Q: What does r2SCAN+rVV10 give for LB4 [I41cd]?
A: The theoretical electronic band gap is 6.74 eV.
Experiment gives it an optical gap of 7.3 eV (absorption edge).

Q: What does r2SCAN, corrected for spin-orbit coupling give for I3 K1 O13 V2 [Ima2]?
A: The theoretical electronic band gap is 1.85 eV.

Task: estimate the GLLB-SC result for titanium trisulphide [P21/m] (after r2SCAN+rVV10 structural relaxation).
Answer: theoretical electronic band gap 0.76 eV
Measurements on it find an optical gap of 1.07 eV (at an unstated temperature, from the photocurrent's spectrum, on interconnected ribbons).

Q: What does HSE06+D3 give for Na2Ti6O13 [C2/m]?
A: The theoretical electronic band gap is 4.77 eV.
As measured, Na2Ti6O13 (C2/m) has a band gap of 3.5 eV (powder).

Task: estimate the r2SCANh result for scheelite-type potassium metaperiodate.
Answer: theoretical electronic band gap 4.21 eV

Q: What does PBE0 give for vacancy-ordered double perovskite Rb2TeBr6 [Fm-3m]?
A: The theoretical electronic band gap is 3.32 eV.
In experiments on it, the optical gap is 2.07 eV (powder, UV-visible absorption edge).

Task: estimate the LDA result for Ba2 Bi1 Fe1 S5 [Pnma].
Answer: theoretical electronic band gap 0.41 eV
In experiments on it, the band gap is 1.28 eV (orthorhombic Pnma, powder, UV-vis-NIR absorption).

Q: What does LDA give for B1 Li1 O3 Sr1 [P21/c]?
A: The theoretical electronic band gap is 4.69 eV.
In the lab, B1 Li1 O3 Sr1 (P21/c) shows an optical gap of 5.81 eV (powder, Gd-doped phosphor study, sol-gel, diffuse reflectance).

Task: estimate the BLYP result for Ba3 Ge1 S5 [Pnma].
Answer: theoretical electronic band gap 1.94 eV
In the lab, it shows a band gap of 3.0 eV (orthorhombic, single crystal).

Q: What does PBE0 give for monocalcium gallate [Pna21]?
A: The theoretical electronic band gap is 5.58 eV.

Task: estimate the r2SCAN+rVV10 result for Ag6Mo10O33 [P-1].
Answer: theoretical electronic band gap 1.93 eV

Task: estimate the B3LYP result for Cs1 La1 O12 P4 [P21] (using the r²SCAN-relaxed structure).
Answer: theoretical electronic band gap 7.44 eV

Task: estimate the G₀W₀@HSE06 result for 1T-zirconium disulphide (after r2SCAN+rVV10 structural relaxation).
Answer: theoretical electronic band gap 2.09 eV
As measured, it has a band gap of 1.7 eV (1T).

Task: estimate the HSE result for Ca5(BO3)3F [Cm] (on the r2SCAN structure).
Answer: theoretical electronic band gap 6.04 eV

Q: What does r2SCAN+D3 give for Cu2O(SO4) [C2/m]?
A: The theoretical electronic band gap is 1.11 eV.

Task: estimate the SCAN result for LBO (LBO) [Pna21].
Answer: theoretical electronic band gap 7.13 eV
When LiB3O5 (Pna21) is measured, the band gap is 7.75 eV (298 K, direct).